DFT results

[DFT-LDA] macedonite (PTO): calculated smallest valence-to-conduction band gap at the same k-point = 2.156 eV
[PET-OMat-S (machine-learned potential)] In2BSb3 (space group I-4m2) (remark: without LO-TO splitting): highest phonon wavenumber at q = 0 (without LO–TO splitting) = 439 cm⁻¹
[DFT (PBEsol)] TiNbC2 (space group R-3m): crystal density = 6.538 g/cm^3, mean nearest-neighbor separation = 2.179 angstrom, length of lattice vector a = 3.096 angstrom, c-axis length = 15.13 angstrom, mean distance d_avg of the 6 nearest atoms from the Nb site = 2.204 angstrom
[DFT (PBEsol)] AlGa3Sb3As (space group Cm): polycrystalline shear modulus in the Voigt-Reuss-Hill approximation = 31.71 GPa, Young's modulus (Voigt–Reuss–Hill average) = 79.84 GPa, isotropic Poisson ratio (VRH) = 0.259, empirically predicted hardness HV = 4.789 GPa, polycrystalline P-wave velocity = 4.342 km s⁻¹, transverse acoustic velocity vT in polycrystalline form = 2.477 km s⁻¹
[DFT-LDA] In2GaAl2N5 (space group R3m): electron effective mass m* = 0.15 m0
[SevenNet-l3i5 (machine-learned potential)] Ni7AuIn4 (space group P2/m), applied [100]–[010] shear of +3%: energy relative to the unstrained structure = 0.632 meV atom⁻¹, shear stress σs = 0.467 GPa
[vdW-DF-C09] LaScAl2O6 (space group P-3m1): calculated smallest valence-to-conduction band gap at the same k-point = 3.790 eV
[HSE06@PBE] GaAl5P6 (space group P3m1): calculated smallest valence-to-conduction band gap at the same k-point = 2.783 eV
[DFT (PBEsol)] InGa3O6 (space group R3): enthalpy of formation = -1.86 eV/atom
[DFT (PBE)] Sr3HfRuO7 (space group I4mm), (001)-plane biaxial strain: +1.6%: atomic volume = 14.5 Å³/atom
[PET-OMat-S (machine-learned potential)] cobalt monogermanide (space group R-3m), (11-20)-plane biaxial strain: +1%: atomic volume = 13.0 Å³/atom
[MACE-MPA-0 (machine-learned potential)] MgCrO2 (space group P4/mmm) (remark: not the ground state): single-crystal elastic constant C11 = 354.6 GPa, single-crystal elastic constant C12 = 175.8 GPa, single-crystal elastic constant C13 = -35.93 GPa, single-crystal elastic constant C33 = 211.9 GPa, single-crystal elastic constant C44 = -20.66 GPa
[DFT (PBE)] Zr2VRu3Si3 (space group Amm2), (001)-plane biaxial strain: -1.2%: length of lattice vector a = 3.628 angstrom, b-axis lattice constant = 11.06 angstrom, c-axis length = 6.737 angstrom, crystal density = 7.624 g/cm^3, mean nearest-neighbor separation = 2.521 angstrom, shortest Ru nearest-neighbour distance = 2.383 angstrom
[DFT (PBEsol)] cubic STO, ε = +1.5% along [111], all other strain components zero (remark: without LO-TO splitting): highest phonon wavenumber at q = 0 (without LO–TO splitting) = 525 cm⁻¹; vs measured: unstrained SrTiO3 (cubic perovskite, Pm-3m): highest zone-centre phonon 544 cm⁻¹ (single crystal, 300 K, infrared ellipsometry)
[revTPSS] sodium lanthanum titanate (space group Fm-3m) (remark: doubtful: it includes the strain energy of another functional's geometry): enthalpy of formation = -3.03 eV/atom
[DFT (PBEsol)] fcc gold: DOS within ~0.2 eV of EF = 0.283 states/eV per atom, mean carrier speed at the Fermi energy = 13.40 10⁵ m/s, polycrystalline shear modulus in the Voigt-Reuss-Hill approximation = 24.47 GPa, Young's modulus (Voigt–Reuss–Hill average) = 70.16 GPa, single-crystal elastic constant C11 = 194.0 GPa, single-crystal elastic constant C12 = 166.9 GPa; vs measured: shear modulus 28.2 GPa (polycrystal), Young's modulus 80 GPa (fcc, 298 K), C11 186 GPa (fcc), C12 157 GPa (fcc)